Simulation summary

With DFT-PBE, we obtain for Al2 Co1 Cu1 in Fm-3m (remark: without LO-TO splitting) a highest-frequency Γ mode without LO–TO splitting of 310 cm-1. Calculations on Lu1 Rb1 S2 in R-3m with DFT-PBEsol (remark: without LO-TO splitting) yield a highest-frequency Γ mode without LO–TO splitting of 280 cm-1. With DFT (LDA), we obtain for Li2 Mg1 Tl1 in Fm-3m (remark: without LO-TO splitting) a highest-frequency Γ mode without LO–TO splitting of 333 cm-1. With DFT-PBEsol, we obtain for dolomite (CaMgC2O6) ((0001)-plane biaxial strain: -3%) (remark: without LO-TO splitting) a highest-frequency Γ mode without LO–TO splitting of 1463 cm-1. Measurements on unstrained CaMgC2O6 (R-3) find a highest zone-centre phonon of 1441 cm⁻¹ (295 K, Raman). With EAM (force field), we obtain for hcp Mg in P63/mmc ((0001)-plane biaxial strain: +1%) (remark: without LO-TO splitting) a highest-frequency Γ mode without LO–TO splitting of 255 cm-1. Experiment gives unstrained Mg (hcp, P63/mmc) a highest zone-centre phonon of 7.23 THz (290 K, Γ3+ mode, from force-constant fit to measured phonon data). Calculations on AlPS4 in I-4 with PET-OMat-S (machine-learned potential) (remark: without LO-TO splitting) yield a highest-frequency Γ mode without LO–TO splitting of 524 cm-1. With EAM (force field), we obtain for Ag1 Cu1 Ti2 in P3m1 (remark: without LO-TO splitting) a highest-frequency Γ mode without LO–TO splitting of 271 cm-1. Calculations on As4 Ga3 In1 in P-4m2 with PET-OMAD-S (machine-learned potential) (remark: without LO-TO splitting) yield a highest-frequency Γ mode without LO–TO splitting of 256 cm-1. Calculations on Ga1 N4 Sc1 Y2 in R-3m with PET-OMAD-S+D3(BJ) (machine-learned potential) (remark: without LO-TO splitting) yield a highest-frequency Γ mode without LO–TO splitting of 628 cm-1. Calculations on Br1 K1 O3 in R3m with DFT-PBEsol (remark: without LO-TO splitting) yield a highest-frequency Γ mode without LO–TO splitting of 770 cm-1. Calculations on Ga1 P1 ((001)-plane biaxial strain: -2.25%) with DFT-PBEsol (remark: without LO-TO splitting) yield a highest-frequency Γ mode without LO–TO splitting of 369 cm-1. In experiments on unstrained Ga1 P1 (F-43m), the highest zone-centre phonon is 366 cm⁻¹ (300 K, infrared reflectivity). With EAM (force field), we obtain for Ta1 W3 in Pm-3m (remark: without LO-TO splitting) a highest-frequency Γ mode without LO–TO splitting of 168 cm-1. Calculations on In3GaP4 in P-4m2 with DFT-PBEsol (remark: without LO-TO splitting) yield a highest-frequency Γ mode without LO–TO splitting of 342 cm-1. With DFT-PBEsol, we obtain for zinc-blende InP in F-43m (at 2 GPa) (remark: without LO-TO splitting) a highest-frequency Γ mode without LO–TO splitting of 307 cm-1. As measured, InP (zinc blende (B3), F-43m) at ambient pressure has a highest zone-centre phonon of 306.9 cm⁻¹ (confocal micro-Raman). With GFN1-xTB (tight binding), we obtain for 2H-SiC in P63mc (remark: without LO-TO splitting) a highest-frequency Γ mode without LO–TO splitting of 712 cm-1. Experiment gives SiC (3C (zinc blende), F-43m) a highest zone-centre phonon of 797.5 cm⁻¹ (292 K, FTIR reflectance). With DFT (LDA), we obtain for Be1 Li1 Sb1 in P4/nmm (remark: without LO-TO splitting) a highest-frequency Γ mode without LO–TO splitting of 496 cm-1.